DFT results

We ran r2SCAN on B2 InPd (uniaxial strain ∥ [110]: +0.8%) and found that its atomic volume is 17.5 Å^3/atom.

When Mg4IrCu (I422) (at 10 GPa) is calculated with PBEsol, the atomic volume is 16.0 Å^3/atom.

We ran PBEsol on CHfNbSn (P6₃mc, No. 186) and found that its atomic volume is 16.1 Å^3/atom.

We ran SevenNet-l3i5 (machine-learned potential) on CsO₈P₂Rb₂Sc (P3̄m1, No. 164) and found that its atomic volume is 16.1 Å^3/atom.

When BaSrTe₂ (P4/mmm, No. 123) is calculated with LDA, the atomic volume is 38.1 Å^3/atom.

We ran PBEsol on Si₉Sn (I4̄, No. 82) and found that its atomic volume is 21.2 Å^3/atom.

When Ag₂GeTe₄Zn (I4̄2m, No. 121) is calculated with PBEsol, the atomic volume is 29.7 Å^3/atom.

When Pb₂SSe₂Sn₂Te (Cm, No. 8) (uniaxial strain ∥ [010]: -1.6%) is calculated with r2SCAN0 (remark: doubtful: the cells may differ in a second way, such as a distortion that only some of them made, so their differences needn't come from the stated change), the atomic volume is 29.6 Å^3/atom.

When GaSe₃Sn (P3̄1m, No. 162) ((0001) plane strained biaxially by +1.5%) is calculated with r2SCAN+D3(BJ), the atomic volume is 26.4 Å^3/atom.

We ran LAK on K4CdAs2 (R-3m) (at 4 GPa) and found that its atomic volume is 33.0 Å^3/atom. When K4CdAs2 (R-3m) at ambient pressure is measured, the volume is 38.42 Å³/atom (diffraction).

We ran PBEsol on Ba₂OPo (P4/nmm, No. 129) and found that its atomic volume is 32.0 Å^3/atom.

When La₃NOS₂ (C2/m, No. 12) is calculated with r2SCAN, the atomic volume is 23.1 Å^3/atom.

We ran PBEsol on Bi₂La₃PSbY (Pm, No. 6) and found that its atomic volume is 31.3 Å^3/atom.

We ran HSE06 on Ba2V3O9 (P21) (+1% biaxial strain in the (001) plane) and found that its atomic volume is 15.3 Å^3/atom. When unstrained Ba2V3O9 (P21) is measured, the volume is 14.70 Å³/atom (diffraction).

We ran AM05 on Bi₂KNaZn₂ (P4mm, No. 99) and found that its atomic volume is 29.0 Å^3/atom.

We ran PBEsol on Al₂BiSb (P4̄m2, No. 115) and found that its atomic volume is 30.5 Å^3/atom.

We ran PBEsol on magnesium boron nitride (P4/mmm, No. 123) and found that its atomic volume is 10.7 Å^3/atom. Measurements on Mg3BN3 (P63/mmc) find a volume of 12.46 Å³/atom (diffraction).

When GeMoP₃Ta₃ (Amm2, No. 38) is calculated with PBEsol, the atomic volume is 15.5 Å^3/atom.

We ran MACE-MPA-0 (machine-learned potential) on KLiZn3O4 (Cm) and found that its atomic volume is 13.0 Å^3/atom.

We ran r2SCAN on rock-salt magnesium selenide (Fm3̄m, No. 225) (at 6 gigapascals) and found that its atomic volume is 18.9 Å^3/atom.

We ran HISS+SOC on Ag₂MgSe₄Si (I4̄2m, No. 121) and found that its atomic volume is 25.1 Å^3/atom.

When CaO₂Sr (R3̄m, No. 166) ((112̄0) plane strained biaxially by -3%) is calculated with rigid-ion Morse (force field), the atomic volume is 14.7 Å^3/atom.

We ran r2SCAN on AlB2-type tantalum diboride (P6/mmm, No. 191) and found that its atomic volume is 9.1 Å^3/atom. Experimentally, TaB2 (P6/mmm) has a volume of 8.90 Å³/atom (diffraction).

We ran PBEsol on TiVGe (Pmmn) and found that its atomic volume is 14.6 Å^3/atom.